Calculated properties

SevenNet-0+D3(BJ) (machine-learned potential) gives CsTaO3 in Cmmm (remark: without LO-TO splitting) a maximum zone-center phonon frequency (no LO-TO splitting) of 703 cm⁻¹.

r2SCAN predicts that Cu2AgAu in P2/m (in the Pd2AgAu lattice) (remark: without LO-TO splitting) has a maximum zone-center phonon frequency (no LO-TO splitting) of 174 cm⁻¹.

SevenNet-l3i5 (machine-learned potential) gives La4Sc4SeS in C2/m (remark: without LO-TO splitting) a maximum zone-center phonon frequency (no LO-TO splitting) of 305 cm⁻¹.

PBEsol predicts that NiAs-type BaO (-2.4% uniaxial strain parallel to [1-100]) (remark: without LO-TO splitting) has a maximum zone-center phonon frequency (no LO-TO splitting) of 431 cm⁻¹. When unstrained BaO (Fm-3m) is measured, the highest zone-centre phonon is 146 cm⁻¹ (infrared TO mode).

PBEsol predicts that Hf2Ti3Mn in R-3m (remark: without LO-TO splitting) has a maximum zone-center phonon frequency (no LO-TO splitting) of 288 cm⁻¹.

PET-MAD-S 1.6 (machine-learned potential) predicts that GaB2P3 in P3m1 (remark: without LO-TO splitting) has a maximum zone-center phonon frequency (no LO-TO splitting) of 758 cm⁻¹.

r2SCAN gives BaZrN2 in P4/nmm (remark: without LO-TO splitting) a maximum zone-center phonon frequency (no LO-TO splitting) of 716 cm⁻¹.

r2SCAN gives Cu3PTe4 in P-43m (remark: without LO-TO splitting) a maximum zone-center phonon frequency (no LO-TO splitting) of 257 cm⁻¹.

PBEsol gives Mg3SSe2 in Immm (remark: without LO-TO splitting) a maximum zone-center phonon frequency (no LO-TO splitting) of 260 cm⁻¹.

SevenNet-l3i5 (machine-learned potential) predicts that Tl2AlGaS4 in I-42m (remark: without LO-TO splitting) has a maximum zone-center phonon frequency (no LO-TO splitting) of 423 cm⁻¹.

N12 predicts that HgZnTe2 in I-42d (at p = 1.5 GPa) (remark: without LO-TO splitting) has a maximum zone-center phonon frequency (no LO-TO splitting) of 190 cm⁻¹.

PBEsol gives Rh4Ni in I4/m (at p = 2.5 GPa) (remark: without LO-TO splitting) a maximum zone-center phonon frequency (no LO-TO splitting) of 244 cm⁻¹.